{"formula": "W4Se7Te", "sg": "P3m1", "case": "ε_biax = +3% in the (0001) plane, all other strains zero", "xc": "PBE0@PBE", "calculated Eg [eV]": 1.6}
{"formula": "NiSi", "sg": "Pmmn", "case": "+1.2% isotropic strain within the (100) plane", "xc": "RPBE", "calculated Eg [eV]": 0.0, "expt.": "unstrained NiSi (Pnma): band gap = 0 eV (a metal, no gap)"}
{"formula": "TiZrPb2O6", "sg": "R3m", "case": "+0.8% isotropic strain within the (0001) plane", "xc": "DFT-PBEsol", "calculated Eg [eV]": 2.6}
{"formula": "Li2GeTeO6", "sg": "R3", "case": "-1.5% isotropic strain within the (11-20) plane", "xc": "HSE06@PBE", "calculated Eg [eV]": 3.3, "expt.": "unstrained Li2GeTeO6 (R3): band gap = 4.65 eV (powder, diffuse reflectance)"}
{"formula": "Ba2TiMnO6", "sg": "Fm-3m", "xc": "DFT-HSE06", "remark": "not the ground state", "calculated Eg [eV]": 2.1}
{"formula": "Ge4S2SeTe", "sg": "Pm", "case": "ε_[100] = -2%, uniaxial", "xc": "DFT (LDA)", "calculated Eg [eV]": 0.5}
{"formula": "AlGaN2", "sg": "Cm", "case": "ε_[010] = -0.5%, uniaxial", "xc": "DFT-PBEsol", "calculated Eg [eV]": 2.9}
{"formula": "Co4WTi", "sg": "F-43m", "case": "+2.25% isotropic strain within the (111) plane", "xc": "DFT-PBE", "calculated Eg [eV]": 0.0}
{"formula": "vacancy-ordered double perovskite SnCs2I6", "case": "+1.5% isotropic strain within the (001) plane", "xc": "HSEsol", "calculated Eg [eV]": 0.6}
{"formula": "La2NP", "sg": "R-3m", "case": "-3% biaxial strain in the (0001) plane", "xc": "vdW-DF2", "calculated Eg [eV]": 0.0}
{"formula": "InCuS2", "sg": "P3m1", "xc": "HSE06+D3(BJ)", "calculated Eg [eV]": 0.0, "expt.": "InCuS2 (chalcopyrite, I-42d): band gap = 1.5 eV"}
{"formula": "MgGeAs2", "sg": "Pna21", "xc": "DFT-PBE", "calculated Eg [eV]": 0.8}
{"formula": "Ga2In2As3Sb", "sg": "Cm", "case": "ε_biax = -4.5% in the (001) plane, all other strains zero", "xc": "PBEsol+D3(BJ)", "calculated Eg [eV]": 0.0}
{"formula": "CsCl", "sg": "Pm-3m", "case": "-4.5% biaxial strain in the (110) plane", "xc": "AM05", "calculated Eg [eV]": 5.4, "expt.": "unstrained CsCl (Pm-3m): band gap = 8.3 eV"}
{"formula": "TaPb2ScO6", "sg": "Amm2", "case": "+2.4% isotropic strain within the (010) plane", "xc": "DFT-HSE06", "calculated Eg [eV]": 3.9}
{"formula": "ZnCd2S3", "sg": "Imm2", "xc": "DFT-PBEsol", "calculated Eg [eV]": 1.2}